Task: estimate the DFT-PBE result for Ge3 Pb1 Sc1 Ta1 in C2, No. 5.
Answer: ρ 9.369 g/cm³, mean nearest-neighbour distance 2.782 Å, lattice parameter a 5.400 Å, b-axis lattice constant 9.147 Å, lattice parameter c 5.354 Å and lattice angle β of the conventional cell 119.2 deg

Q: What does DFT-PBE give for the (010) Al6 Nb1 Ta1 surface in C2/m, No. 12 (thickness t = 7.7 Å)?
A: The mean nearest-neighbour distance is 2.707 Å, the separation of the film's two opposite outermost atomic planes is 5.837 Å and the closest atom–atom distance is 2.675 Å.

Q: What does DFT-r2SCAN give for a neutral Mo antisite on the Te site (Mo_Te) (next to 3 Re) in Mo1 Re3 S4 Te4 in R3m, No. 160 (48-site supercell)?
A: The mean radial shift ⟨Δr⟩ of the defect's first neighbours (negative if inward) is 0.034 Å and the maximum host-atom displacement is 0.098 Å.

Task: estimate the PBE+D4 result for the (0001) Al1 Ga1 O3 surface in R-3, No. 148 (thickness t = 17.9 Å).
Answer: valence band maximum below the vacuum level 6.73 eV

Q: What does rev-vdW-DF2 give for aluminum antimonide in R-3m, No. 166?
A: The volume per atom is 23.7 Å³ per atom.
In experiments on AlSb (F-43m), the volume is 28.86 Å³/atom (diffraction).

Task: estimate the optB86b-vdW result for Sn incorporated on the Si sublattice (Sn_Si) in β-K2SO4-type barium orthosilicate (1-in-4 replacement) (remark: doubtful: it includes the strain energy of another functional's geometry).
Answer: substitutional energy 5.69 eV

Task: estimate the DFT-PBEsol result for a neutral Si vacancy in hexagonal Ta5Si3 in P63/mcm (32-atom cell).
Answer: mean density of states in a window of roughly ±0.4 eV centred on EF 0.643 states/eV per atom

Q: What does DFT (LDA) give for Ge4 Si3 Sn1 in P-43m, No. 215?
A: The volume per atom is 22.1 Å³ per atom.

Q: What does DFT-PBEsol give for Fe incorporated on the Ga sublattice (Fe_Ga) in a sheet of gallium selenide (1-in-18 replacement)?
A: The WF is 4.95 eV.

Q: What does DFT-HSE06 give for Mo1 S1 Se1 in P-6m2, No. 187?
A: The computed largest gap near EF is 0.974 eV and the computed HOMO-LUMO energy gap ΔEHL is 0.974 eV.
Experiment gives Mo1 S1 Se1 (P3m1) an optical gap of 1.68 eV (film, 1 layer, photoluminescence).

Task: estimate the DFT-PBE result for In1 O3 Sc1 in R32, No. 155 (remark: doubtful: it includes the strain energy of another functional's geometry).
Answer: formation enthalpy -2.49 eV atom⁻¹

Q: What does PET-MAD-S 1.6 (machine-learned potential) give for Al1 As2 Ga2 P1 in P1, No. 1?
A: The G_Hill is 42.50 GPa, the Young's modulus (Voigt–Reuss–Hill average) is 106.0 GPa, the highest Γ-point phonon frequency of the simulation cell is 411.2 1/cm, the energy relative to the composition-weighted average of Ga3PAs2 and Al3PAs2 in their P3m1 forms is 1.833 meV/atom, the Hill-averaged Poisson ratio is 0.248 and the empirically predicted hardness HV is 6.418 GPa.

Task: estimate the DFT-PBEsol result for Hf2 N4 Ti1 Zr1 in Cm, No. 8.
Answer: mean density of states in a window of roughly ±0.4 eV centred on EF 0.357 states/eV per atom and energy relative to the composition-weighted average of ZrTi3N4 and ZrHf3N4 in their C2/m forms 8.555 meV/atom

Q: What does DFT-r2SCAN give for the (10-10) Cd1 Mg2 O6 Zn3 surface in P31m, No. 157 (thickness t = 14.9 Å)?
A: The conduction band minimum below the vacuum level is 3.97 eV.

Task: estimate the DFT-PBE result for Si substituting for Sb in LaFe4Sb12 in Im-3 (8.33% Si).
Answer: net μ_spin per cell 1.868 μB and maximum local spin moment 0.675 μB

Q: What does DFT-PBEsol give for the (001) C3 Hf1 Ta2 surface in I4/mmm, No. 139 (thickness t = 13.5 Å)?
A: The mean nearest-neighbour distance is 2.186 Å, the separation of the film's two opposite outermost atomic planes is 11.33 Å and the closest atom–atom distance is 2.088 Å.